DFT results

compound  space group  system  functional  result  observed
Sn3Si  P-4m2, No. 115  -  PBEsol  lattice constant a 4.419 Å; lattice constant c 6.288 Å; density 5.195 g/cm³; mean distance to the nearest neighbour 2.676 Å  -
Cu6NiPt  P4/mmm, No. 123  -  PBEsol  elastic constant C33 236.0 GPa; elastic constant C44 108.9 GPa; Poisson's ratio (Hill average) 0.353; longitudinal speed of sound in a polycrystal 5.012 km/s; transverse speed of sound in a polycrystal 2.390 km/s; elastic Debye temperature 353.1 K  -
TiWO4  P-4m2, No. 115  -  PBEsol  calculated band gap 0.00 eV  -
t-zirconia  -  -  PBE  shear modulus (Hill average) 50.73 GPa; Young's modulus (Hill average) 138.1 GPa; elastic constant C11 337.6 GPa; elastic constant C12 210.2 GPa; elastic constant C13 52.89 GPa  Young's modulus 200 GPa (tetragonal, ceramic); ZrO2 (phase not stated): shear modulus 95 GPa (ceramic, 298 K, dense, CaO-stabilised)
FeMnLi2O4  I-4m2, No. 119  uniaxial [110] strain of +1%  PBE  net magnetic moment 1.01 μB/atom  -
Sn5SSe4  Immm  -  PBEsol  formation energy -0.44 eV/atom  -
PtLi2O2  Immm, No. 71  -  HSE06  calculated band gap 3.57 eV  -
NiPtCoAl  Pmm2, No. 25  -  PET-OMat-S (machine-learned potential)  lowest optical phonon at the zone centre (negative if imaginary) 125.5 cm⁻¹  -
Ta2O5  I4/mmm  -  CHGNet 0.3.0 (machine-learned potential)  volume 19.2 Å³/atom  Ta2O5 (Pmmm): volume 12.73 Å³/atom (diffraction)
Sb4Se3Te3  -  isolated sheet, both in-plane lattice constants changed by +3%  CHGNet 0.3.0 (machine-learned potential)  energy relative to the unstrained cell 3.326 meV/atom; mean in-plane stress, positive in tension 0.395 N/m  -
nickel monosilicide (NiSi)  Pmmn, No. 59  uniaxial [100] strain of -1.5%  PBEsol  density of states within about 0.2 eV of the Fermi level 0.271 states/eV per atom; mean Fermi velocity 5.867 10⁵ m/s; energy relative to the unstrained cell 0.792 meV/atom; uniaxial stress, positive in tension -1.318 GPa  -
LiKHI  P4mm, No. 99  +3% equibiaxial strain in (100)  PBE+D3(BJ)  calculated smallest direct gap 3.707 eV  -